compound, symmetry, case, theory, remark, result, experimental value
WOF4 (tungsten oxytetrafluoride), I4, -, vdW-DF2, -, formation energy per atom -2.8 eV atom⁻¹, WOF4 (C2/m): formation enthalpy = -1500 kJ/mol (alkaline hydrolysis calorimetry)
Ba2AlGa3Te8, P-42m, -, HSE06 hybrid DFT, -, computed E_g 1.5 eV, -
RbKZnSn, P21/m, under biaxial strain of +2.4% in the (001) plane, DD-r2SCANH, "doubtful: the k-points may have missed a band edge, or a crossing of bands", computed E_g 1.0 eV, -
B2S3 (boron sulfide), Cmc21, -, rMGGAC, -, direction-averaged hole mass m_h (harmonic mean) 0.532 m0, -
Ga3AlN3P, R3m, -, HLE17, -, direction-averaged hole mass m_h (harmonic mean) 0.371 m0, -
Pd3Sn4, C2/m, -, DFT (PBEsol), -, density of states within about 0.4 eV of the Fermi energy 0.373 states/eV per atom; G_VRH 37.45 GPa; modulus of elasticity (Hill average) 100.8 GPa; polycrystalline Poisson's ratio ν (Hill average) 0.346; longitudinal sound velocity v_l (polycrystalline) 4.126 km/s; v_t (polycrystal) 2.003 km/s, -
Y6C3Se2S, C2/m, -, HSE06 hybrid DFT, -, "computed direct gap E_g,dir 0.833 eV", -
Y2CuAl3, P3m1, -, MACE-MPA-0 (machine-learned potential), -, lowest Γ-point phonon frequency excluding acoustic modes (imaginary reported as negative) 65.78 1/cm, -
WAg2Ni, P4/mmm, -, r2SCAN meta-GGA, -, lowest Γ-point phonon frequency excluding acoustic modes (imaginary reported as negative) 51.70 1/cm, -
Y2In2GaN5, R-3m, under biaxial strain of -2.25% in the (10-10) plane, HSE06 hybrid DFT, -, "computed direct gap E_g,dir 2.614 eV; elastic strain energy 13.29 meV atom⁻¹; average in-plane stress (σ_xx + σ_yy)/2 (tensile > 0) -8.008 GPa", -
alpha-silver gallium oxide, R-3m, "uniaxial [1-100] strain of +3%, laterally clamped", BEEF-vdW, -, elastic strain energy 6.654 meV atom⁻¹; σ_uniaxial (tensile > 0) 5.648 GPa, -
MoSnPb, Ima2, -, DFT (PBEsol), -, "density of states within about 0.4 eV of the Fermi energy 0.550 states/eV per atom; G_VRH 73.85 GPa; modulus of elasticity (Hill average) 183.4 GPa; largest normal-mode wavenumber at the simulation cell's Brillouin-zone center 203.8 1/cm; energy of mixing ΔE_mix (reference states: MoSn2 and MoPb2, both in space group I4/mcm) 13.10 meV atom⁻¹; polycrystalline Poisson's ratio ν (Hill average) 0.242", -
MnPd2Pb, Fm-3m, under biaxial strain of -1.2% in the (001) plane, r2SCAN+SOC, -, magnetic moment 1.1 μB per atom, -
MoNAs, Cmc21, -, PBEsol+DMFT, -, largest long-lived d-shell local moment in the paramagnetic state 0.077 μ_B; largest instantaneous d-shell magnetic moment 1.705 μ_B; quasiparticle mass renormalisation 1.089, -
Ag4CuIn, P3m1, -, DFT (PBEsol), -, average volume per atom 17 Å3/atom, -
SnZrSi2O7, C2, -, HSE06 hybrid DFT, -, computed E_g 4.2 eV, -